DFT results

In the lab, ZnSe (zinc blende, F-43m) shows a highest zone-centre phonon of 205 cm⁻¹ (powder, 300 K, Raman scattering).
Task: estimate the HSE06+D3 result for zinc selenide (ZnSe) (P6222).
Answer: highest Γ-point phonon frequency without LO–TO splitting (HSE06) 249 1/cm, dS/dΩ of the strongest Raman line with ω > 50 cm⁻¹ (HSE06) 363.9 10⁻⁹ per cm and steradian, area of the dominant Raman line normalised to that of the whole spectrum, from the HSE06 hybrid functional 44 % and HSE06 Raman efficiency summed over all non-longitudinal modes above 50 cm⁻¹ 832.0 10⁻⁹ per cm and steradian

Q: What does HSE06 give for Ca2Cu(PO4)2 (P-1)?
A: The highest Γ-point phonon frequency without LO–TO splitting (HSE06) is 1097 1/cm, the HSE06 IIR of the most intense line is 1774 km/mol per formula unit, the total IR intensity per unit volume (HSE06) is 44.87 km/mol per Å³ and the fraction of the total IR intensity in the strongest line (HSE06) is 23 %.